Calculated properties

Formula	Space group	System	Theory	Remark	Result	measured
Al5Ga2As4Sb3	R3m, rhombohedral	-	r2SCAN+D4	doubtful: it includes the strain energy of another functional's geometry	formation energy -0.38 eV per atom	-
InB3P2Sb2	P-4m2, tetragonal	-	PBEsol	-	elastic Debye temperature 445.3 K	-
PtHfSe3Te	P3m1, trigonal	+1.5% biaxial strain in the (0001) plane	r2SCAN+D3(BJ)	-	lowest optical phonon at the zone centre (negative if imaginary) 21.97 cm⁻¹	-
W2RuTiN4	Amm2, orthorhombic	-	r²SCAN	-	volume 10.1 Å³ per atom	-
Al4NiCo3	Im-3m, cubic	-	HSEsol	doubtful	volume 11.5 Å³ per atom	-
ordered AlSe0.25S0.75	Cm, monoclinic	-	HSE06+D3(BJ)	-	formation energy -0.97 eV per atom	-
ordered Hf0.5Ti0.5Nb4	Cmmm, orthorhombic	+4.5% biaxial strain in the (010) plane, other dimensions held	PBEsol	-	mean distance to the nearest neighbour 2.836 Å; shortest distance from Nb to its first shell of neighbours 2.781 Å; longest distance from Nb to its first shell of neighbours 3.467 Å	-
wurtzite AlSb	-	+1.5% biaxial strain in the (0001) plane	DD-r2SCANH	-	calculated smallest direct gap 1.489 eV	unstrained AlSb (zincblende, F-43m): smallest direct gap 2.2 eV (300 K)
SnSi5P8	Pm	-	PBEsol	doubtful: the cells may differ in a second way, such as a distortion that only some of them made, so their differences needn't come from the stated change	formation energy -0.04 eV per atom	-
AgPtCd2	P4/mmm, tetragonal	on the lattice of Mg2PtAg	r²SCAN	-	mean distance to the nearest neighbour 2.781 Å; mean distance from the Cd site to its 14 nearest neighbours 2.965 Å	-
Ga2GeS	R-3m, rhombohedral	-	HSE06	-	volume 18.4 Å³ per atom	-
Hg3Mg3Se5Te	P3m1, trigonal	-	PBEsol	-	lowest optical phonon at the zone centre (negative if imaginary) 15.78 cm⁻¹	-
high-temperature tetragonal NbPO5	-	-0.8% biaxial strain in the (100) plane	PBEsol	-	lowest optical phonon at the zone centre (negative if imaginary) -32.83 cm⁻¹	-
orthorhombic V2O5	Pmmn, orthorhombic	+0.75% shear strain between [010] and [100]	r²SCAN	-	calculated smallest direct gap 2.464 eV	unstrained V2O5 (Pmmn): smallest direct gap 2.3 eV (powder, diffuse reflectance)
GaCuPdMg	F-43m, cubic	-	HSE06	-	volume 14.7 Å³ per atom	-
CuZnAu4Cd2Ba2	C222, orthorhombic	on the lattice of Ba2Cd2Au4ZnAg	r2SCAN+SOC	doubtful	density of states within about 0.2 eV of the Fermi level 0.382 states/eV per atom	-